Simulation summary

Task: estimate the PET-OMat-S (machine-learned potential) result for MgMn$_{2}$S$_{4}$ in No. 227.
Answer: volume per atom 19.5 Å³ per atom

Task: estimate the PET-MAD-S 1.6+D3(BJ) (machine-learned potential) result for As$_{4}$Si$_{3}$ in No. 159 (-1.2% biaxial strain parallel to (0001)).
Answer: volume per atom 22.4 Å³ per atom

Task: estimate the GGA-PBEsol result for β-divanadium nitride in No. 162.
Answer: unit-cell edge length a 4.866 Å, c 4.510 Å, ρ 6.245 g/cm^3 and ⟨d$_{NN}$⟩ 1.977 Å
Experiment gives it a = 4.917, c = 4.568 Å (β) and a density of 5.99 g/cm³ (hexagonal, theoretical density).

Q: What does GGA-PBEsol give for rock-salt mercury(II) telluride?
A: The volume per atom is 27.1 Å³ per atom.
When HgTe (F-43m) is measured, the volume is 34.01 Å³/atom (diffraction).

Task: estimate the GGA-PBE result for tetragonal trizinc diphosphide (-0.8% biaxial strain parallel to (001)).
Answer: orientationally averaged effective hole mass (harmonic average) 0.196 m_e, E(ε) − E(0) 0.887 meV atom⁻¹ and mean biaxial stress (tension positive) -1.194 GPa

Q: What does PET-MAD-S 1.6 (machine-learned potential) give for W2AuAl5 in P4/mmm (+1.5% biaxial strain in the (001) plane)?
A: The volume per atom is 15.6 Å³ per atom.

Task: estimate the r²SCAN result for Cr$_{3}$O$_{6}$V in No. 146.
Answer: net magnetic moment μ 0.10 μB/atom

Task: estimate the PET-MAD-S 1.6 (machine-learned potential) result for yttrium orthoniobate in No. 115.
Answer: volume per atom 11.4 Å³ per atom
In experiments on YNbO4 (C2/c), the volume is 12.36 Å³/atom (diffraction).